Computed values

inverse spinel CoGa2O4 (Imma, #74), structure from r2SCAN with a Hubbard U correction by PBEsol+U (remark: on the structure from r²SCAN+U, of the electrons alone, at long wavelengths) -> index of refraction (n) 2.16, birefringence Δn 0.0299; vs experimental value: CoGa2O4 (spinel, Fd-3m): refractive index = 1.98 (single crystal, at 800 nm, ellipsometry)
rock-salt AgCl (Fm-3m) by r2SCAN+D3 (remark: of the electrons alone, at long wavelengths) -> index of refraction (n) 2.14, birefringence Δn 0.000; vs experimental value: refractive index = 2.07 (printed as n_e)
zinc-blende AlP (F-43m), on the r2SCAN+D4 structure by r²SCAN (remark: of the electrons alone, at long wavelengths) -> index of refraction (n) 2.70, birefringence Δn 0.000; vs experimental value: refractive index = 2.97 (at the band-gap photon energy)
MgO (Fm-3m) by PBE (remark: of the electrons alone, at long wavelengths) -> index of refraction (n) 1.80, birefringence Δn 0.000; vs experimental value: refractive index = 1.7 (approximate)
CdCl2-type NiI2 by PBEsol+U (remark: of the electrons alone, at long wavelengths, on the crystal relaxed again in that, with a U of 6.2 eV on Ni) -> index of refraction (n) 2.54, birefringence Δn 0.380
orthorhombic CsPbBr3 (Pnma, #62) by r2SCAN+D3 (remark: of the electrons alone, at long wavelengths) -> index of refraction (n) 2.01, birefringence Δn 0.0496
scheelite-type SrMoO4, geometry optimized with r2SCAN by r2SCAN with independent particles and HSE06's gap, at long wavelengths -> index of refraction (n) 1.98, birefringence Δn 0.0438; vs experimental value: refractive index = 1.91 (at 589 nm)
MgTe2O5 (Pbcn) by r²SCAN (remark: of the electrons alone, at long wavelengths) -> index of refraction (n) 2.04, birefringence Δn 0.131
SmPO4 (P21/c) by revPBE+D3 (remark: of the electrons alone, at long wavelengths) -> index of refraction (n) 1.87, birefringence Δn 0.0742
chalcopyrite-type ZnSnSb2, using the r2SCAN-rVV10 relaxed structure by r2SCAN+rVV10 with independent particles and G0W0's gap (remark: at long wavelengths) -> index of refraction (n) 4.03, birefringence Δn 0.0513
orthorhombic SrGa2S4 (Fddd, #70), r2SCAN-D4 optimized structure by r²SCAN (remark: of the electrons alone, at long wavelengths) -> index of refraction (n) 2.21, birefringence Δn 0.217
orthorhombic I (Cmce) by PBE (remark: it relaxed far from the starting structure; of the electrons alone, at long wavelengths) -> index of refraction (n) 3.14, birefringence Δn 2.73; vs experimental value: refractive index = 3.34 (at 1800 nm)
perovskite BaSnO3, geometry optimized with r2SCAN by r2SCAN with independent particles and HSE06's gap, at long wavelengths -> index of refraction (n) 2.00, birefringence Δn 0.000; vs experimental value: refractive index = 2.07
sphalerite ZnSe by HSE06 (remark: of the electrons alone, at long wavelengths) -> index of refraction (n) 2.46, birefringence Δn 0.000; vs experimental value: refractive index = 2.62 (average index, visible)
ZrSe3 (P21/m) by r2SCAN+D3 (remark: of the electrons alone, at long wavelengths) -> index of refraction (n) 3.05, birefringence Δn 0.821
2H-MoSe2 by B3LYP (remark: it relaxed far from the starting structure; of the electrons alone, at long wavelengths) -> index of refraction (n) 2.85, birefringence Δn 1.82; vs experimental value: refractive index = 4.93 (2H, at 590 nm, Kramers-Kronig reflectivity), size of the birefringence = 1.44 (layered, uniaxial, at 1550 nm, optically negative, spectroscopic ellipsometry)
double perovskite La2MgTiO6 by HSEsol (remark: of the electrons alone, at long wavelengths) -> index of refraction (n) 2.12, birefringence Δn 0.0312
rock-salt SrO (Fm-3m) by revPBE (remark: of the electrons alone, at long wavelengths) -> index of refraction (n) 1.94, birefringence Δn 0.000; vs experimental value: refractive index = 1.87 (rock-salt, at 589 nm)
triclinic BaZnP2O7 (P-1, #2) by BLYP (remark: of the electrons alone, at long wavelengths) -> index of refraction (n) 1.68, birefringence Δn 0.0638
rock-salt AgBr (Fm-3m, #225) by PBEsol (remark: of the electrons alone, at long wavelengths) -> index of refraction (n) 2.56, birefringence Δn 0.000; vs experimental value: refractive index = 2.2 (mid-IR optics)
beta-GaS by r2SCAN+D3 (remark: of the electrons alone, at long wavelengths) -> index of refraction (n) 2.42, birefringence Δn 0.327; vs experimental value: refractive index = 2.715 (at 633 nm)
ilmenite-type CoTiO3 by RPBE (remark: of the electrons alone, at long wavelengths) -> index of refraction (n) 3.34, birefringence Δn 0.767
tremolite (Ca2Mg5Si8O22(OH)2) by HSEsol (remark: of the electrons alone, at long wavelengths) -> index of refraction (n) 1.61, birefringence Δn 0.0287; vs experimental value: refractive index = 1.622 (tremolite, at 589 nm, single value for birefringent mineral), size of the birefringence = 0.026 (tremolite, at 589 nm)
rock-salt CaSe (Fm-3m) by r2SCAN0 (remark: of the electrons alone, at long wavelengths) -> index of refraction (n) 2.16, birefringence Δn 0.000; vs experimental value: refractive index = 2.274 (B1, at 589 nm)
1T-ZrS2, using the r2SCAN-rVV10 relaxed structure by r²SCAN (remark: of the electrons alone, at long wavelengths) -> index of refraction (n) 2.84, birefringence Δn 0.840; vs experimental value: refractive index = 3.14 (at 589 nm, middle principal value)
wolframite-type MnMoO4 (P2/c, #13) by B3LYP (remark: of the electrons alone, at long wavelengths) -> index of refraction (n) 2.31, birefringence Δn 0.253; vs experimental value: MnMoO4 (C2/m): refractive index = 2.11 (mean index, strongly birefringent)
B1 RbI, using the r2SCAN-rVV10 relaxed structure by r2SCAN+rVV10 with independent particles and r2SCAN+rVV10's gap, at long wavelengths -> index of refraction (n) 1.73, birefringence Δn 0.000; vs experimental value: refractive index = 1.6474 (cubic, at 589 nm, 298 K)
zinc-blende GaP (F-43m), on the r2SCAN structure by r2SCAN with independent particles and HSE06's gap, at 589 nm -> index of refraction (n) 3.24, birefringence Δn 0.000; vs experimental value: refractive index = 3.452 (zincblende, 300 K)
scheelite-type NaIO4 by r2SCANh (remark: of the electrons alone, at long wavelengths) -> index of refraction (n) 1.69, birefringence Δn 0.0417; vs experimental value: refractive index = 1.705 (powder, at 589 nm, in the basal plane, grain immersion in white light)
CsCl-type TlBr (Pm-3m, #221), using the r2SCAN-rVV10 relaxed structure by r²SCAN (remark: of the electrons alone, at long wavelengths) -> index of refraction (n) 2.38, birefringence Δn 0.000; vs experimental value: refractive index = 2.37
Sr2Nb2O7 (Cmc21) by PBE+D3 (remark: of the electrons alone, at long wavelengths) -> index of refraction (n) 2.17, birefringence Δn 0.153; vs experimental value: refractive index = 2.16 (at 589 nm, middle principal value)
Al2Mo3O12 (P21/c) by HSE06+D3 (remark: D3 may have made this false; of the electrons alone, at long wavelengths) -> index of refraction (n) 1.74, birefringence Δn 0.0206